Computed values

GGA-PBEsol predicts that CuAu-ordered Ga2AsP in P-4m2 has a theoretical energy band gap of 1.04 eV. When GaP0.5As0.5 (alloy, F-43m) is measured, the band gap is 2.05 eV.
r²SCAN predicts that lead titanate (PbTiO3) in P4mm (under 8 GPa) has a directional harmonic mean hole mass ⟨1/mh*⟩⁻¹ of 0.452 m_e.
GGA-PBEsol gives TaAl2 in P6/mmm (remark: without LO-TO splitting) an ω_max(Γ) of 383 cm^-1.
r²SCAN gives rutile-type ruthenium dioxide a product of resistivity and electron mean free path along the c direction of 15.48 10⁻¹⁶ Ω m².
GGA-PBE gives B2 AlSc a theoretical energy band gap of 0.00 eV.
AM05 gives PtSc in R-3m a cell volume per atom of 17.3 Å^3/atom. As measured, PtSc (Pm-3m) has a volume of 17.45 Å³/atom (diffraction).
PET-OMAD-S (machine-learned potential) gives BGaAs2 in P-4m2 a polycrystalline shear modulus in the Voigt-Reuss-Hill approximation of 57.15 GPa, a Young's modulus (Voigt–Reuss–Hill average) of 142.1 GPa, a C11 of 178.1 GPa, a C12 of 34.81 GPa, a C13 of 61.08 GPa and a C33 of 161.7 GPa.
SevenNet-0 (machine-learned potential) predicts that NbLaSe4 in C2/c has a frequency of the lowest Γ-point optical mode (negative values denote imaginary frequencies) of 41.68 cm^-1.